| Formula | Space group | Case | Functional | Theoretical bandgap [eV] | expt. |
|---|---|---|---|---|---|
| C₂Li₂O₄ | P2₁/c | - | HSE | 5.11 | - |
| Cs₂P₂Si | Ibam | - | an optimally tuned hybrid with spin-orbit coupling | 2.50 | - |
| B₂CsO₆Sb | Cc | - | r2SCAN+rVV10 | 3.64 | - |
| CuScSiSe4 | I-4 | - | HSE06 with spin-orbit coupling | 2.24 | - |
| Lu₃O₁₀Tl₅Y₂ | C2/m | - | HSE06+D3 | 2.21 | - |
| Pb₉Rb₄ | I4mm | - | HSE | 1.31 | - |
| Ba₃Hf₂O₇ | Cmmm | - | HSE06+D3 | 4.93 | - |
| AuPd₂RbS₄ | Cmmm | - | HSE | 1.56 | - |
| Sc2(BO3)F3 | R32 | - | DD-r2SCANH | 9.19 | - |
| NiAs-type MnSe | - | - | HSE | 2.05 | MnSe (NaCl type, Fm-3m): band gap = 2.5 eV |
| AgFO₃S | P2₁ | - | r²SCAN | 3.06 | - |
| Al₃PS₃ | Pc | - | HSE | 2.86 | - |
| AlF₆LiRb₂ | Fm-3m | - | DD-r2SCANH with spin-orbit coupling | 13.76 | - |
| ClIrTe₂ | P2₁/c | - | HSE | 1.59 | - |
| F₂KN₃P₂ | P31m | - | r²SCAN | 5.73 | - |
| LiNOSi | Iba2 | - | HSE | 7.07 | - |
| Rb2TlGaF6 | F-43m | - | HSE | 6.96 | - |
| BaBr₄Pb | P2₁/m | - | HSE | 4.02 | - |
| CuHgITe | Pmc2₁ | - | r2SCAN+rVV10 | 1.06 | - |
| BeLaO₄Y | P2₁/c | - | HSE | 5.40 | - |
| TlBiO2Br2 | Pmmn | - | vdW-DF3-opt2 | 0.90 | - |
| Fe₃GeN | P-4m2 | - | r²SCAN | 0.00 | - |
| Nb2AlN | P-3m1 | - | r²SCAN | 0.00 | - |
| BH₄Li | P6₃mc | - | HSE | 7.44 | - |
| NSbYb₃ | Pm-3m | - | GGA-PBE | 0.00 | - |
| Sc2TiO2S2 | P63/mmc | start: HSE06 | GW (G0W0@HSE06) | 1.03 | - |
| CaAl2Si2-type As₂BaCd₂ | P-3m1 | start: r²SCAN | GW (G0W0@r2SCAN) | 1.01 | band gap = 0.4 eV (CaAl2Si2-type trigonal, ceramic, four-probe electrical resistivity versus temperature) |
| As₂Sn₃ | P-3m1 | - | r²SCAN | 0.00 | - |
| CsF₆RbZr | F-43m | - | HSE | 9.06 | - |
| Be₃FeMn₂ | P-3m1 | - | r²SCAN | 0.00 | - |
| Cl₆CsHfNa | F-43m | - | HSE | 5.40 | - |
| Mn₂O₆SrY | Pmc2₁ | - | r²SCAN | 0.00 | - |